Simulation summary

* In4Al2PAs5 in P3m1: r2SCAN a 4.180 Å, length of lattice vector c 20.67 Å
* HfRhAs in P-62m: PET-MAD-S 1.6 (machine-learned potential) Hill-averaged shear modulus GH 71.87 GPa, polycrystalline Young's modulus (Hill) 189.0 GPa, C11 264.8 GPa, C12 118.1 GPa, C13 129.7 GPa, C33 245.2 GPa
* niobium(II) sulfide in P-6m2, iron-on-niobium substitution, Fe doping level: 12.5%: PBEsol+DMFT largest lasting magnetic moment of any d shell in the paramagnetic regime 1.357 μB, largest equal-time local magnetic moment of any d shell 2.097 μB
* geikielite (MgTiO3) in R-3, Co substituting for Ti, 1 in 8: HSE06 ΔE_sub 7.99 eV
* MgCdZn4S6 in P3m1, neutral zinc vacancy (site 2 of 4), 36-atom simulation cell, with respect to the elemental phases: MACE-MPA-0 (machine-learned potential) defect formation enthalpy ΔHf 3.86 eV
* Hf4GeC2P in P-6m2: r2SCAN cell volume per atom 15.5 Å³ per atom
* V5Cr4 in I4/mmm, (110) surface, 18.4 Å film: LDA calculated VBM–CBM gap 0.00 eV
* Ni2AuIn4, thin (10-11)-oriented layer, thickness t ≈ 7 Å (ordered-cell indices), Bi substitution at the outermost In sites: WC density of states N(E) averaged over approximately EF ± 0.2 eV 0.585 states/eV per atom
* La6P5S(010) slab in C2/m, 18.9 Å slab: HSE06 (remark: doubtful: it includes the strain energy of another functional's geometry) γ_surf 1.41 J/m^2
* CaSb2F12 in C2: HSE06+D3(BJ) calculated minimum direct energy gap 7.345 eV
* MgScAu4Al2 in R-3m: LDA density of states N(E) averaged over approximately EF ± 0.4 eV 0.395 states/eV per atom
* SnGeS3 in P21/c, free-standing 2D crystal, N = 2 layers: LDA calculated minimum direct energy gap 1.572 eV [observed: bulk SnGeS3 (P21/c): band gap = 2.23 eV]
* HgGa4As4S(11-20) slab in R3m, 4.0 Å slab: HLE17 (remark: doubtful: the cells may differ in a second way, such as a distortion that only some of them made, so their differences needn't come from the stated change) calculated VBM–CBM gap 2.06 eV
* Ag2CO3 in P21/m, Ge substituting for C, 1 in 6: SCAN+rVV10 (remark: doubtful: it includes the strain energy of another functional's geometry) ΔE_sub 0.22 eV
* Co3Cu2NiAl6 in Pm: r2SCAN Co5NiAl6–Cu5NiAl6 mixing energy (P2/m endmembers as reference) -3.861 meV atom⁻¹
* Cu2ZrS3, neutral sulfur vacancy (next to 2 Cu and 2 Zr) in a sheet, 36-atom simulation cell: HSE06 calculated largest Eg near the Fermi energy 1.411 eV, calculated energy of the lowest unoccupied state relative to the highest occupied state 1.411 eV